At the HSE06+D3(BJ) level, magnesium telluride (MgTe) [R-3m] shows a computed band gap Eg of 2.48 eV. When MgTe (phase not stated) is measured, the band gap is 3.6 eV.

According to DFT-LDA, SrSn2N2 [R-3m] (remark: doubtful: it relaxed to a cell whose proportions differ from the given one's by over 8%) has a computed band gap Eg of 0.27 eV.

At the TPSS level, GaBr2I [P63/mmc] (-0.5% biaxial strain in the (11-20) plane) shows a computed band gap Eg of 1.14 eV.

At the r2SCAN meta-GGA level, NiLaO3 [Imma] (+0.75% shear strain between [010] and [001]) shows a computed band gap Eg of 0.00 eV. In experiments on unstrained NiLaO3 (R-3c), the band gap is 0 eV (a metal, no gap).

At the RS-DDH level, ScInAlN3 [P3m1] shows a computed band gap Eg of 2.70 eV.

At the GW (G0W0@r2SCAN) level, Mg2Ge4S3Se3 [Cm] shows a computed band gap Eg of 1.11 eV.

According to PBE0, RbO2Cl [Cmcm] (+3.6% shear strain between [001] and [100]) has a computed band gap Eg of 4.98 eV.

According to AM05, CaLuZn4 [F-43m] has a computed band gap Eg of 0.00 eV.